Calculated properties

Fe5Ni in No. 123 | hybrid DFT (HSE06) (remark: not the ground state) | volume 12.4 Å³/atom
Cs2LiInCl6 in No. 164 | r²SCAN-L | volume 28.2 Å³/atom; vs experiment: Cs2LiInCl6 (R-3m): volume = 28.02 Å³/atom (diffraction)
cubic gallium antimonide, ε_biax = +1.6% in the (111) plane | DFT (r2SCAN) | volume 29.5 Å³/atom
HfRh4Zn2Ga in No. 123 | DFT (LDA) | volume 13.7 Å³/atom
Ti2HgBr4 in No. 12 | DFT (r2SCAN) | volume 29.5 Å³/atom
Bi2O2Te in I4/mmm, -0.8% biaxial strain in the (001) plane | DFT-PBEsol | volume 19.7 Å³/atom
ilmenite-type CuVO3 in No. 148 | DFT (r2SCAN) | volume 9.9 Å³/atom
Zr5Al2 in C2/m, at 6 GPa | EAM (force field) | volume 20.8 Å³/atom
K3H2F in No. 71, under 1.5 GPa pressure | hybrid DFT (HSE06) | volume 19.9 Å³/atom
ordered Sc0.5Al0.5N in No. 160, under 8 GPa pressure | DFT (r2SCAN) | volume 11.9 Å³/atom
YRh2AlGa in No. 42 | DFT (r2SCAN) | volume 17.7 Å³/atom
KSrBi in P4/nmm | MACE-MPA-0 (machine-learned potential) | volume 44.8 Å³/atom